In the lab, HfSiO4 (amorphous) shows a band gap of 6.0 eV. zircon-type hafnium orthosilicate was studied in HSE06, where its calculated minimum direct band gap equals 7.63 eV and its calculated fundamental gap including spin–orbit effects equals 7.24 eV.
Within HSE06, SeSi2 (space group Cmcm) is found to have a calculated minimum direct band gap of 0.57 eV.
AlK2NaO3 (space group C2/m) was studied in HSE06, where its calculated minimum direct band gap equals 4.60 eV.
NaNbO2 (space group P63/mmc) was studied in HSE06, where its calculated minimum direct band gap equals 2.41 eV.
Within HSE06, SbSe2 (space group C2/m) is found to have a calculated minimum direct band gap of 1.29 eV.
Within r²SCAN+U, barium ferrite (BaFe12O19) (space group P63/mmc) is found to have a calculated minimum direct band gap of 2.19 eV.
Within HSE06, ordered Rb0.5Li0.5PO3 (space group Fdd2) is found to have a calculated minimum direct band gap of 7.19 eV.
Within HSE06, ErF6Fe (space group Fm-3m) (remark: 4f levels left out) is found to have a calculated minimum direct band gap of 6.16 eV.
AsBr3Hg3 (space group Pnma) was studied in HSE06, where its calculated minimum direct band gap equals 1.69 eV.
Within HSE06, OSr2Te (space group P4/nmm) is found to have a calculated minimum direct band gap of 2.84 eV, a mass per unit volume of 4.87 g/cc and a ΔE vs. competing phases of 0 meV per atom.
Within HSE06, MoNb2O8 (space group P1) is found to have a calculated minimum direct band gap of 3.98 eV, a calculated fundamental gap including spin–orbit effects of 3.47 eV, a mass per unit volume of 4.427 g/cc and a ΔE vs. competing phases of 10 meV per atom.
Within HSE06, calcium dihydrogen phosphate (CaH4P2O8) (space group P-1) is found to have a calculated minimum direct band gap of 7.84 eV.
Within HSE06, CaMg2(PO4)2 (space group P-3) is found to have a calculated minimum direct band gap of 6.82 eV.
PdV2O6 (space group C2/c) was studied in HSE06, where its calculated minimum direct band gap equals 2.30 eV, its mass per unit volume equals 3.95 g/cc and its ΔE vs. competing phases equals 7 meV per atom.
Within HSE06, Cl6LiRb2Sb (space group Fm-3m) is found to have a calculated minimum direct band gap of 4.17 eV and a calculated fundamental gap including spin–orbit effects of 3.54 eV.
In the lab, In2S3 (β, tetragonal, spinel type, I41/amd) shows a smallest direct gap of 2.03 eV. In2S3 (space group R-3c) was studied in HSE06, where its calculated minimum direct band gap equals 1.62 eV.
ordered Hg0.5Zn0.5Te0.5S0.5 (space group R3m) was studied in HSE06, where its calculated minimum direct band gap equals 0.60 eV.
When Sb2Te1.5Se1.5 (alloy) is measured, the optical gap is 0.09 eV (optical properties). Within HSE06, ordered Sb2Te1.5Se1.5 (space group Cm) is found to have a calculated minimum direct band gap of 0.31 eV and a calculated fundamental gap including spin–orbit effects of 0.00 eV.
distrontium silicate (Sr2SiO4) (space group P-3m1) was studied in HSE06, where its calculated minimum direct band gap equals 4.35 eV and its calculated fundamental gap including spin–orbit effects equals 3.93 eV.
As measured, AgInSe2 (I-42d) has a band gap of 1.2 eV (powder, optical band gap) and a band gap of 1.24 eV (chalcopyrite, direct). Within HSE06, tetragonal silver indium diselenide is found to have a calculated minimum direct band gap of 0.92 eV and a calculated fundamental gap including spin–orbit effects of 0.86 eV.
Within HSE06, AgGaTe3Zn (space group C2221) is found to have a calculated minimum direct band gap of 1.39 eV.
Measurements on Se0.5Te0.5 (alloy, P3121) find an optical gap of 0.75 eV (approximate, nominal composition, optical absorption). TeSe (space group P1) was studied in HSE06, where its calculated minimum direct band gap equals 1.09 eV.
I2NaO4Sb3 (space group Amm2) was studied in HSE06, where its calculated minimum direct band gap equals 2.68 eV.
In experiments on MgGeO3 (Pbca), the optical gap is 5.68 eV (polycrystal, 295 K, diffuse reflectance). Within HSE06, clinoenstatite-type magnesium metagermanate is found to have a calculated minimum direct band gap of 4.73 eV and a calculated fundamental gap including spin–orbit effects of 4.59 eV.